Computed values

SbFeO3 (R3c) | PBE+U | lattice constant a: 5.671 Å | lattice constant c: 14.51 Å
4H-ZnS, (0001) plane strained biaxially by -0.75% | GGA-PBEsol | lattice constant a: 3.758 Å | lattice constant c: 12.46 Å | density: 4.247 g/cm³ | mean distance to the nearest neighbour: 2.311 Å | shortest distance from Zn to its first shell of neighbours: 2.311 Å | longest distance from Zn to its first shell of neighbours: 2.321 Å [measured: unstrained ZnS (4H, P63mc): a = 3.814, c = 12.46 Å; unstrained ZnS (hexagonal, P63mc): density = 4.09 g/cm³]
epsilon-Ag2V4O11 | PBE+U | lattice constant a: 15.54 Å | lattice constant b: 3.615 Å | lattice constant c: 9.538 Å | β of the conventional cell: 126.8 ° [measured: a = 15.48, b = 3.582, c = 9.537 Å (on the paper's own axes)]
HfZrNbN3 (Imm2) | GGA-PBE | lattice constant a: 3.196 Å | lattice constant b: 4.503 Å | lattice constant c: 9.650 Å | density: 9.677 g/cm³ | mean distance to the nearest neighbour: 2.235 Å | shortest distance from Zr to its first shell of neighbours: 2.256 Å
tetragonal InBAs2 (P-4m2, No. 115), (001) plane strained biaxially by +3% | GGA-PBE | lattice constant a: 3.897 Å | lattice constant c: 5.705 Å | density: 5.279 g/cm³ | mean distance to the nearest neighbour: 2.334 Å | shortest distance from In to its first shell of neighbours: 2.618 Å | longest distance from In to its first shell of neighbours: 2.618 Å
monoclinic PdNi (C2/m, No. 12) | GGA-PBEsol | lattice constant a: 8.757 Å | lattice constant b: 2.665 Å | lattice constant c: 8.889 Å | density: 10.85 g/cm³ | mean distance to the nearest neighbour: 2.516 Å | β of the conventional cell: 103.0 °
monoclinic Pt3NiGe2Si2 (Pm, No. 6), (010) plane strained biaxially by +0.8% | GGA-PBE | lattice constant a: 5.674 Å | lattice constant b: 3.574 Å | lattice constant c: 6.102 Å | density: 11.35 g/cm³ | mean distance to the nearest neighbour: 2.416 Å | shortest distance from Ge to its first shell of neighbours: 2.446 Å
cubic CoP3 (Im-3, No. 204), (111) plane strained biaxially by +0.75% | GGA-PBE | lattice constant a: 7.749 Å | density: 4.336 g/cm³ | mean distance to the nearest neighbour: 2.228 Å | shortest distance from Co to its first shell of neighbours: 2.224 Å | longest distance from Co to its first shell of neighbours: 2.235 Å | strain normal to the (111) plane: -0.361 % [measured: unstrained CoP3 (skutterudite, Im-3): a = 7.707 Å (298 K), density = 4.41 g/cm³ (298 K, X-ray density)]
tetragonal FeSbO4 (I41md, No. 109) | PBE+U | lattice constant a: 6.637 Å | lattice constant c: 6.250 Å
Er4FeAl6Si6 (Im-3m) | GGA-PBE | lattice constant a: 8.348 Å
Mo3ReS8 (Pmm2), -1% biaxial strain in the (010) plane | r2SCAN+D3(BJ) | lattice constant a: 3.131 Å | lattice constant b: 12.35 Å | lattice constant c: 5.444 Å | density: 5.764 g/cm³ | mean distance to the nearest neighbour: 2.386 Å | shortest distance from Mo to its first shell of neighbours: 2.393 Å
monoclinic Ga3Al3Sb3Bi2As (Cm, No. 8), under 3 GPa | GGA-PBE | lattice constant a: 7.452 Å | lattice constant b: 12.92 Å | lattice constant c: 7.449 Å | density: 5.638 g/cm³ | mean distance to the nearest neighbour: 2.575 Å | shortest distance from Al to its first shell of neighbours: 2.458 Å